First-principles data

Within HSE06@PBE, RbInS2 in I-42d (at 4.5 GPa) is found to have a calculated band-gap energy of 2.8 eV.

Within PBE, Sc$_2$GaAl$_3$N$_6$ in Cm is found to have a calculated band-gap energy of 3.1 eV.

Within HSE06@PBE, W$_2$Mo$_2$Se$_3$Te$_5$ in P3m1 (+1% strain applied along the [0001] axis) is found to have a calculated band-gap energy of 0.9 eV.

Within PBEsol, NbReGe$_2$Si$_2$ in Cm ((001) in-plane biaxial strain of +1%) is found to have a calculated band-gap energy of 0.0 eV.

Mg$_2$ZnO$_3$ in P$\bar{3}$m1 (-1% strain applied along the [0001] axis) was studied in GW (G0W0 from PBE), where its calculated band-gap energy equals 5.1 eV.

SiC in P63mc was studied in HSE06@PBE, where its calculated band-gap energy equals 2.9 eV. As measured, SiC (4H, P63mc) has a band gap of 3.2 eV (indirect).

Within HSE06, Ba$_2$MnMoO$_6$ in Fm$\bar{3}$m is found to have a calculated band-gap energy of 0.5 eV.

ZnNiPCl in I$\bar{4}$m2 (at p = 1.5 GPa) was studied in r2SCAN, where its calculated band-gap energy equals 0.0 eV.

SnGe2Si3N8 in C2/m was studied in WC, where its calculated band-gap energy equals 1.2 eV.

Within PBEsol, GeNiSi in F$\bar{4}$3m (lattice parameters set to PtNiSi values) is found to have a calculated band-gap energy of 0.0 eV.

TiO$_2$ in Pnma was studied in HSEsol, where its calculated band-gap energy equals 4.5 eV. In experiments on TiO2 (phase not stated), the band gap is 3.05 eV (above 800 K).

A 2D sheet of SnO was studied in MS2, where its calculated band-gap energy equals 3.2 eV.

Al2GaInO6 in R3, no. 146 (biaxial ε∥ = -3.6%, (10-10) plane) was studied in LDA, where its calculated band-gap energy equals 3.5 eV.

Within PBE, Co$_3$Ni$_4$Cu in P4mm (-1% strain applied along the [100] axis) is found to have a calculated band-gap energy of 0.0 eV.

CuGaSeTe in I212121 (+3% biaxial strain in the (001) plane) was studied in LDA, where its calculated band-gap energy equals 0.0 eV. When CuGaSeTe (I-42d) is measured, the band gap is 1.5 eV (film, optical transmittance and reflectance).

TaOTe in Pmn21 was studied in revPBE, where its calculated band-gap energy equals 0.0 eV.

Within HSE03, HfSi$_2$O$_6$ in C2 is found to have a calculated band-gap energy of 6.4 eV.

Te3MoO12 in P4/m was studied in r2SCAN, where its calculated band-gap energy equals 1.5 eV.

C15 TaV$_2$ in Fd$\bar{3}$m (+3.6% (001) biaxial strain, out-of-plane dimension fixed) was studied in PBE, where its calculated band-gap energy equals 0.0 eV. In experiments on unstrained TaV2 (C-15, Fd-3m), the band gap is 0 eV (a metal, no gap).

Within WC, Ge$_3$Si in R3m is found to have a calculated band-gap energy of 0.3 eV.

SnGeSeTe in Pmm2 was studied in r2SCAN, where its calculated band-gap energy equals 0.0 eV.

Within r2SCAN, PbHfO$_3$ in R3m (+2% (0001) biaxial strain, out-of-plane dimension fixed) is found to have a calculated band-gap energy of 3.5 eV. As measured, unstrained PbHfO3 (perovskite, Pbam) has a band gap of 3.4 eV (optical measurement).

NaLiBi$_2$O$_6$ in R3 (lattice parameters set to NaLiNb$_2$O$_6$ values) was studied in HSE06@PBE, where its calculated band-gap energy equals 3.0 eV.

Within TPSS, GeSi5 in I-4m2 (at 2 GPa) is found to have a calculated band-gap energy of 0.6 eV.